Computed values

When SnTe in P63/mmc is calculated with PET-MAD-S 1.6 (machine-learned potential), the average volume per atom is 33.1 Å^3/atom. When SnTe (Fm-3m) is measured, the volume is 31.45 Å³/atom (diffraction). When Sn4PbSe5 in I4/m is calculated with r2SCAN, the average volume per atom is 27.7 Å^3/atom. When SnGe4SiN8 in I-4 is calculated with PET-OMat-S (machine-learned potential), the average volume per atom is 12.0 Å^3/atom. When C20H14N4 in P-1 is calculated with r2SCAN+D3(BJ), the average volume per atom is 9.6 Å^3/atom. When it is measured, the volume is 10.10 Å³/atom (150 K, diffraction). When C5H12Cl2N2Pd in P212121 (at 4.5 GPa) is calculated with rVV10, the average volume per atom is 8.3 Å^3/atom. In experiments on C5H12Cl2N2Pd (P212121) at ambient pressure, the volume is 10.13 Å³/atom (150 K, diffraction). We ran PBEsol on FeMnSe3 in Cmc21 and found that its average volume per atom is 16.0 Å^3/atom. We ran MACE-MPA-0 (machine-learned potential) on VGaO3 in R3c and found that its average volume per atom is 10.4 Å^3/atom. We ran r2SCAN+D3(BJ) on C5FeO5 in C2/c (at 2 GPa) and found that its average volume per atom is 13.3 Å^3/atom. When C5FeO5 (C2/c) at ambient pressure is measured, the volume is 16.01 Å³/atom (diffraction). When Cr2VTa5 in I4/mmm ((110) biaxial strain, ε = +3%) is calculated with PBEsol, the average volume per atom is 15.9 Å^3/atom. We ran PBEsol on Sn4AlIn3 in Cmmm and found that its average volume per atom is 25.1 Å^3/atom. When Mo2V in P21/m is calculated with r2SCAN, the average volume per atom is 14.9 Å^3/atom. When MgLaPS in R-3m is calculated with r2SCAN, the average volume per atom is 24.6 Å^3/atom.